Ti3C2Si MAX phase, +3% biaxial strain in (10-10), no Poisson relaxation
functional: DFT-r2SCAN
average nearest-neighbor distance ⟨d_NN⟩: 2.225 Å
shortest bond length from Ti to its first coordination sphere: 2.093 Å
largest Ti–ligand distance in the first coordination shell: 2.236 Å

Cr2B (space group I4/mcm), +1% biaxial strain in the (001) plane
functional: DFT-PBEsol
volume: 9.2 Å³ per atom
expt.: unstrained Cr2B (I4/mcm): volume = 9.67 Å³/atom (diffraction)